We ran rev-vdW-DF2 on L12 AgPt3 (space group Pm-3m) and found that its compression modulus is 218 GPa.
When YB₂C₂ (space group P4/mbm, tetragonal) is calculated with DFT (PBEsol), the compression modulus is 186 GPa. In the lab, it shows a bulk modulus of 116 GPa (polycrystal).